Computed values

Ba2O2Sc3Sn2 (I4/mmm) by r2SCAN → formation energy -1.70 eV/atom
As2Pd8Si3Y2 (Cmce) by r2SCAN → density 8.22 g/cm³, energy above competing phases 51 meV/atom, cohesive energy 4.95 eV/atom, states at Fermi level 0.33 per eV per atom
O24S2Se4Sn3 (P-1) by r2SCAN+rVV10 → net magnetic moment 0.00 μB/atom
HfSb6Tm2 (P-62m) by PBEsol (remark: 4f moments left out) → net magnetic moment 0.00 μB/atom
As12Ba5K2Mg4Mn8 (I4/mmm) by HSE06 → calculated least direct gap 1.20 eV
BCr2O6V (P21/c) by r2SCAN → largest atomic moment 2.31 μB, magnetisation 0.00 T, lead of parallel spins over the best other order -37 meV per magnetic atom
Ag3Hg4Sc (Im-3m), (110) surface plane by r2SCAN → surface energy 0.59 J/m2
I-Cu2MoS4 (I-42m) by the study of doping limits (r2SCAN+rVV10, against HSE06's band edges) → n-type doping limit below the conduction-band bottom -0.25 eV, p-type doping limit above the valence-band top 0.32 eV, higher doping limit 0.32 eV
Ca3Mg3O12Te2 (R3) by r2SCAN+rVV10 → calculated band gap 3.73 eV
GePtZr (Pnma), (001) surface plane by the study of adsorption in HSE06+D4 (starting from r2SCAN's structures) → adsorption energy of OH by HSE06+D4 -1.27 eV
C54 TiGe2 (Fddd) by PBEsol → volume 15.5 Å³/atom; vs experiment: volume = 15.97 Å³/atom (diffraction)
c-boron nitride by r2SCAN+rVV10 → bulk modulus 395 GPa; vs experiment: bulk modulus = 387 GPa (zincblende, X-ray diffraction under pressure)
AlO(OH) (Pmn21) by r2SCAN → electronic permittivity by r2SCAN 3.01
CrO3Rh (R32) by HSE06 → calculated band gap 3.09 eV
B2O3 (P63/m) by G0W0 from r2SCAN → least direct gap by G0W0 from r2SCAN 10.27 eV, excess of the least direct gap over the band gap by G0W0 from r2SCAN 0.00 eV
Ba3MgO4 (R-3c), element: O by r2SCAN → energy of a vacancy of O in a face 5.09 eV
MnIr3PtGa3 (I41/amd) by r2SCAN → formation energy -0.51 eV/atom
AlCoRh2 (Fm-3m) by r2SCAN → net magnetic moment 0.77 μB/atom
Hg3Na16Te8 (I4/mmm) by r2SCAN+rVV10 → net magnetic moment 0.00 μB/atom
HNi2Pt2 (R-3m) by r2SCAN → volume 11.0 Å³/atom
TlSe-type thallium indium diselenide by r2SCAN → electronic permittivity by r2SCAN 8.43
BrMnS2Sb (C2/m), (100) surface plane by r2SCAN+U+rVV10 → surface energy 0.40 J/m2
Pb3Pd5 (Pmmn) by r2SCAN → calculated band gap 0.00 eV
BaO48Sr16W8Zn7 (P-1), (010) surface plane by r2SCAN (remark: perhaps lowered by a distortion) → surface energy 0.99 J/m2